Measurements on MgSiO3 (enstatite, Pbca) find a band gap of 8.8 eV (300 K, normal-incidence specular reflectance). HSE06@PBE gives magnesium metasilicate ilmenite a calculated electronic band gap of 8.4 eV. HSE06@PBE predicts that AlGaIn2O6 (space group R3, #146) has a calculated electronic band gap of 3.7 eV. LDA gives an atomically thin sheet of Ge2S5SbSc (space group P3m1, #156) (1 monolayer) a calculated electronic band gap of 0.8 eV. HSE06@PBE gives SnGe2O6 (space group C2) a calculated electronic band gap of 4.5 eV. In experiments on bulk Au3Cu (ordered L1_2, Pm-3m), the band gap is 0 eV (metallic, no gap). PBEsol predicts that a (1 1 1) slab of L12 Au3Cu (11.5 Å slab) has a calculated electronic band gap of 0.0 eV. HSE06@PBE predicts that a (0001) surface slab of Cd2P2Sr (slab thickness of about 15 Å, indexed in the ordered cell, Cd atoms nearest the surface replaced with Pb) has a calculated electronic band gap of 0.8 eV. In experiments on bulk In2O3 (corundum (α), R-3c), the optical gap is 3.7 eV. HSE06@PBE predicts that the (0001) surface of corundum-type In2O3 (space group R-3c) (4.9 Å film) has a calculated electronic band gap of 2.6 eV. In experiments on bulk ZnTe (F-43m), the band gap is 2.26 eV. HSE06@PBE predicts that a (10-10) slab of zinc telluride (space group P6_3mc, #186) (3.7 Å slab) has a calculated electronic band gap of 2.9 eV. LDA+U predicts that Co2InNa3O6 (space group C2/m, #12) has a calculated electronic band gap of 2.3 eV. As measured, bulk NiSi (Pnma) has a band gap of 0 eV (a metal, no gap). revPBE gives a (1 0 0) slab of MnP-type nickel monosilicide (space group Pnma, #62) (10.4 Å slab) a calculated electronic band gap of 0.0 eV. r²SCAN+rVV10 predicts that an atomically thin sheet of Ge2Sc2Se5 (space group P-3m1, #164) (2-layer-thick film) has a calculated electronic band gap of 1.0 eV. LAK gives GeHf2O8Si (space group I-4, #82) a calculated electronic band gap of 5.3 eV. In the lab, PtO (phase not stated) shows a band gap of 1.3 eV (anodic passive film on the metal). r2SCAN predicts that a (1 0 1) slab of platinum(II) oxide (space group P4_2/mmc, #131) (5.3 Å slab) has a calculated electronic band gap of 0.0 eV. HSE06 gives O5TaV (space group P2_1/m, #11) a calculated electronic band gap of 3.0 eV. HSE06@PBE predicts that HfGeO4 (space group I41/a) has a calculated electronic band gap of 6.2 eV. PBEsol predicts that HfTiS4 (space group P2/m) (remark: doubtful: the gap is so narrow that the bands may be crossed or inverted) has a calculated electronic band gap of 0.0 eV. HSE06@PBE gives the (100) surface of Zr2SnSiO8 (space group I-4m2) (10.2 Å film) a calculated electronic band gap of 4.3 eV. Measurements on bulk HfO2 (monoclinic, P21/c) find a band gap of 5.8 eV. PBE0@PBE predicts that a (0 1 0) slab of baddeleyite-type hafnium oxide (5.2 Å slab) has a calculated electronic band gap of 4.2 eV. SCAN predicts that a (1 1 1) slab of cubic potassium hexabromoplatinate(IV) (space group Fm-3m, #225) (11.5 Å slab) has a calculated electronic band gap of 1.7 eV. HSE06@PBE predicts that an atomically thin sheet of ordered PbSe0.75S0.25 has a calculated electronic band gap of 1.7 eV. HSE06@PBE predicts that a (1 0 0) slab of As2Ga3P (space group I-4m2, #119) (5.9 Å slab) has a calculated electronic band gap of 0.8 eV. Experiment gives CdS (P63mc) a band gap of 2.42 eV (bulk). HSE06@PBE gives wurtzite cadmium sulfide (space group P6_3mc, #186) a calculated electronic band gap of 2.1 eV. Experiment gives FeAsS (P21/c) a band gap of 0.78 eV. PBEsol gives arsenopyrite iron arsenic sulfide a calculated electronic band gap of 0.8 eV. PBEsol gives RhAl3 (space group Pm-3m) a calculated electronic band gap of 0.0 eV.